DFT results

With DFT-r2SCAN, we obtain for Sn2V2CGe3 [Pmm2] (remark: doubtful: it relaxed to a cell whose proportions differ from the given one's by over 8%) a magnetic moment per atom of 0.47 Bohr magnetons per atom. When FePt3 (disordered, Fm-3m) is measured, the saturation moment per atom is 1 μB (disordered by plastic deformation, 24.9 at.% Fe). With r2SCAN+SOC, we obtain for L12 FePt3 [Pm-3m] (remark: not the ground state) a magnetic moment per atom of 1.16 Bohr magnetons per atom. Calculations on Mn₃Pt [Pm3̄m, #221] (+3% biaxial strain in the (110) plane, other dimensions held) with DFT-HSE06 yield a magnetic moment per atom of 2.99 Bohr magnetons per atom. With SCAN+rVV10, we obtain for MnCr₂Se₄ [P1̄, #2] (-1% biaxial strain in the (001) plane) a magnetic moment per atom of 0.00 Bohr magnetons per atom. Calculations on BaAg2VS4 [I222] with DFT (LDA) yield a magnetic moment per atom of 0.13 Bohr magnetons per atom. With MS-B86bl, we obtain for ErFe₂Si₂ [I4/mmm, #139] (-2% biaxial strain in the (001) plane) a magnetic moment per atom of 0.88 Bohr magnetons per atom. Calculations on Mn2AlB2 MAB phase [Cmmm] with DFT (LDA) yield a magnetic moment per atom of 0.13 Bohr magnetons per atom. With DFT-HSE06, we obtain for VPdGa [P6̄2m, #189] a magnetic moment per atom of 0.77 Bohr magnetons per atom. In experiments on unstrained Ni0.5Pt0.5 (alloy, Fm-3m), the saturation moment per atom is 0.22 μB (average moment per atom). With DFT-HSE06, we obtain for PtNi [R3̄m, #166] (on the lattice of CuNi) a magnetic moment per atom of 0.63 Bohr magnetons per atom. With mBEEF, we obtain for Mn₂RhIn [F4̄3m, #216] (on the lattice of Mn2CoIn) a magnetic moment per atom of 2.02 Bohr magnetons per atom. With DFT-PBEsol, we obtain for Ta₂VPd₉ [P3̄m1, #164] a magnetic moment per atom of 0.25 Bohr magnetons per atom. With rVV10, we obtain for CrGaV₂O₈ [C2/m, #12] a magnetic moment per atom of 0.25 Bohr magnetons per atom. Calculations on TiAuAg₂ [I4/mmm, #139] with DFT (LDA) yield a magnetic moment per atom of 0.02 Bohr magnetons per atom. Calculations on NiPt₅Fe₂ [I4/mmm, #139] with r2SCAN+rVV10 yield a magnetic moment per atom of 1.23 Bohr magnetons per atom. Calculations on IrAsO4 [I41md] with r2SCAN+rVV10 yield a magnetic moment per atom of 0.01 Bohr magnetons per atom. With DFT-HSE06, we obtain for MnIrCoPb [F4̄3m, #216] (at 12 GPa) a magnetic moment per atom of 1.40 Bohr magnetons per atom. Experimentally, unstrained Fe3Ge (cubic L1_2 (ε1), Pm-3m) has a saturation moment per atom of 1.65 μB (0 K). Calculations on L12 Fe₃Ge (-1% uniaxial strain along [111]) with r2SCAN+SOC yield a magnetic moment per atom of 1.95 Bohr magnetons per atom. Calculations on LaNiO₂ [P4/mmm, #123] (-3% biaxial strain in the (100) plane, other dimensions held) with MN15-L yield a magnetic moment per atom of 0.15 Bohr magnetons per atom. With SCAN+rVV10, we obtain for CaRuNiO6 [P312] a magnetic moment per atom of 0.22 Bohr magnetons per atom. Calculations on OsAlCl₆ [R3̄m, #166] with DFT-PBEsol (remark: not the ground state) yield a magnetic moment per atom of 0.00 Bohr magnetons per atom. Calculations on CrIr₃ [Pm3̄m, #221] (-0.75% biaxial strain in the (110) plane) with v2-sregTM yield a magnetic moment per atom of 0.33 Bohr magnetons per atom. Experiment gives unstrained MnFeAl2 (alloy, Pm-3m) a saturation moment per atom of 0.44 μB (2 K, SQUID). With DFT (LDA), we obtain for MnFeAl₂ [P4/mmm, #123] (+1% biaxial strain in the (100) plane) a magnetic moment per atom of 0.58 Bohr magnetons per atom. Experiment gives CoPd (alloy, Fm-3m) a saturation moment per atom of 1.165 μB (magnetic induction). With r2SCAN+SOC, we obtain for L10 CoPd a magnetic moment per atom of 1.18 Bohr magnetons per atom. Calculations on FeCoNi₂ [P4/mmm, #123] (-1% biaxial strain in the (001) plane) with HISS (remark: doubtful: it relaxed to a cell whose proportions differ from the given one's by over 8%) yield a magnetic moment per atom of 1.62 Bohr magnetons per atom. Calculations on FePt₂Cd [P4/mmm, #123] with DFT-r2SCAN yield a magnetic moment per atom of 0.98 Bohr magnetons per atom. Calculations on Y2MoO2 [I4/mmm] with r2SCAN+SOC (remark: not the ground state) yield a magnetic moment per atom of 0.80 Bohr magnetons per atom. With DFT-HSE06, we obtain for CoC₂N₂S₂ [C2/m, #12] (at 0.5 GPa) a magnetic moment per atom of 0.43 Bohr magnetons per atom. With PBEsol+U, we obtain for NiZrF₆ [R3̄, #148] a magnetic moment per atom of 0.25 Bohr magnetons per atom. Calculations on Ba₂OsBiO₆ [R3̄, #148] (-0.75% uniaxial strain along [1-100]) with rev-vdW-DF2 (remark: not the ground state) yield a magnetic moment per atom of 0.30 Bohr magnetons per atom. Calculations on Ba₂V₃O₉ [P2₁, #4] (-0.5% biaxial strain in the (001) plane) with DFT-HSE06 yield a magnetic moment per atom of 0.07 Bohr magnetons per atom. With DFT (LDA), we obtain for VWS₂Te₂ [P3m1, #156] a magnetic moment per atom of 0.11 Bohr magnetons per atom. With r2SCAN-L, we obtain for Cr3Si [Fm-3m] (+0.8% uniaxial strain along [001]) (remark: doubtful) a magnetic moment per atom of 0.50 Bohr magnetons per atom.